DFT results

At the r2SCAN level, tetragonal Rh₂VSn (I4/mmm) shows an E_f of -0.49 eV/atom.
According to r2SCAN, tetragonal BaMnRuP₂ (P4/nmm) has an E_f of -1.06 eV/atom.
At the r²SCAN+rVV10 level, SrSiF6 (R-3m) shows an E_f of -3.86 eV/atom.
According to r2SCAN, hexagonal Hf₅Ti₃N (P6₃/mcm) (no spin) has an E_f of -0.20 eV/atom.
According to HSE06, tetragonal CuZn₂GaS₄ (I4̄) has an E_f of -0.85 eV/atom.
At the r2SCAN level, TiGeSi (Fdd2) shows an E_f of -0.43 eV/atom.
At the r²SCAN+rVV10 level, rhombohedral PbBi₂Se₄ (R3̄m) shows an E_f of -0.50 eV/atom.
According to r²SCAN+rVV10, orthorhombic Y₂Zn₅Si (Cmcm) has an E_f of -0.52 eV/atom.
According to r2SCAN, hexagonal Rh₅B₄ (P6₃/mmc) has an E_f of -0.41 eV/atom.
According to r2SCAN, Ti6BeTe2 (P-62m) has an E_f of -0.46 eV/atom.
According to r2SCAN, cubic Ta₂MoIr (Fm3̄m) has an E_f of -0.44 eV/atom.
At the r2SCAN level, orthorhombic MoTe₂ (Pmn2₁) (no spin) shows an E_f of -0.29 eV/atom. Experimentally, MoTe2 (P21/m) has a formation enthalpy of -84 kJ/mol, or -0.2902 eV/atom (powder, 298.15 K, quoted from O'Hare and Hope).
At the r²SCANh level, monoclinic Ag₈ScGa₇O₁₆ (C2/m) shows an E_f of -1.55 eV/atom.
At the r2SCAN level, hexagonal Mg₂Cu₃Ge (P6₃/mmc) shows an E_f of -0.21 eV/atom.
At the r2SCAN level, monoclinic ZnTiTa₂O₈ (P2) shows an E_f of -2.91 eV/atom.
According to r2SCAN, tetragonal Ca₄OF₆ (P4₂/nmc) has an E_f of -4.03 eV/atom.
At the r²SCANh level, triclinic Ga₁₇As₇O₄₂ (P1) (no spin) shows an E_f of -1.80 eV/atom.
According to r2SCAN, cubic ZrWTc₂ (Fm3̄m) has an E_f of -0.31 eV/atom.
At the r²SCANh level, monoclinic CaVSiO₅ (P2₁/c) shows an E_f of -3.11 eV/atom.
According to r2SCAN, tetragonal Ru₂SiB₂ (I4/mmm) has an E_f of -0.46 eV/atom.
At the r2SCAN level, rhombohedral Ta₇Cr (R3̄m) shows an E_f of 0.06 eV/atom.
According to rev-vdW-DF2, trigonal Ta₃SeI₃Br₄ (P3m1) has an E_f of -0.73 eV/atom.
At the r2SCAN level, Ba4HfTi3O12 (I4mm) shows an E_f of -3.46 eV/atom.
According to r2SCAN, Lu16Bi15MoO48 (R3) has an E_f of -2.53 eV/atom.
According to r²SCAN+U, GdVO4 (I41/a) has an E_f of -3.16 eV/atom.
According to r2SCAN, Sc3Se (Cmcm) has an E_f of -0.89 eV/atom.
According to r²SCAN+rVV10, orthorhombic TlAgS (Pnma) has an E_f of -0.28 eV/atom. In the lab, it shows a formation enthalpy of -72.91 kJ/mol (298 K, EMF).
At the r²SCAN+rVV10 level, triclinic AgVP₂Te₆ (P1) shows an E_f of -0.12 eV/atom.
According to r2SCAN, monoclinic Sc₃Se₂S₂ (C2/m) has an E_f of -2.09 eV/atom.
According to r2SCAN, trigonal HfRu₃Ga₂ (P3̄m1) has an E_f of -0.58 eV/atom.
According to r²SCAN+rVV10, monoclinic ReCd₁₁As₂₄ (P2) has an E_f of -0.03 eV/atom.
At the r²SCAN+U level, NiSiO3 (C2/c) shows an E_f of -2.35 eV/atom.